| compound | space group | case | experiment | functional | V/N [Å^3/atom] |
|---|---|---|---|---|---|
| BeGeP2 | I-42d | - | - | PBEsol | 17.3 |
| AlGa3N3Sb | Cm | - | - | HSE06 | 14.5 |
| O4SiTi | I-4m2 | - | - | HSE06 | 9.9 |
| Ca3MgO4 | Cmmm | - | - | MACE-MPA-0+D3(BJ) (machine-learned potential) | 12.7 |
| Cl4CsTlZn | I4mm | - | - | HSE06 | 30.9 |
| Ba2O3Sr | Cmcm | at 3 GPa | - | rigid-ion Morse (force field) | 18.7 |
| F2OSe | P1 | - | F2OSe (Pca21): volume 16.44 Å³/atom (diffraction) | optB86b-vdW | 16.5 |
| C3WZr5 | P3m1 | - | - | HSE06 | 16.2 |
| BRu | P6_3/mmc | - | - | PET-OMat-S (machine-learned potential) | 10.3 |
| In2S2Se | Cc | - | - | PET-OMat-S (machine-learned potential) | 29.3 |
| AlIr2YZr | F222 | - | - | MACE-MPA-0 (machine-learned potential) | 19.9 |
| AuCuPt2 | P4/mmm | - | - | r2SCAN | 14.9 |
| ordered CdSe0.25Te0.75 | Cmmm | - | - | PET-OMat-S (machine-learned potential) | 27.6 |
| YSnAs2 | P4/mmm | - | - | PET-OMAD-S (machine-learned potential) | 24.0 |
| Bi2HgInSb2 | Pm | - | - | PBEsol | 29.4 |
| ordered In0.75Al0.25As | R3m | - | - | HISS | 26.5 |